DFT results

HSE06@PBE run on As2 Mg1 Si1 [I-42d, no. 122], using the MgSiP2 cell parameters finished: calculated Eg^dir = 1.416 eV [lab value: unstrained As2 Mg1 Si1 (I-42d): band gap 1.83 eV]
DFT (PBEsol) run on Ge1 Mg1 O5 Ti1 [Amm2, no. 38], (100) biaxial strain, ε∥ = +4.5%, ε⊥ = 0 finished: calculated band gap Eg = 2.29 eV
DFT (PBEsol) run on Al1 As3 Ga3 Sb1 [P3m1, no. 156] (remark: without LO-TO splitting) finished: top zone-centre optical mode = 363 cm-1
DFT (PBE) run on O8 Ti3 Zr1 [P-4m2, no. 115], [001] axis strained uniaxially by -1.5% finished: strain-induced change in total energy = 1.082 meV per atom, longitudinal stress in uniaxial tension (+) or compression (−) = -1.803 GPa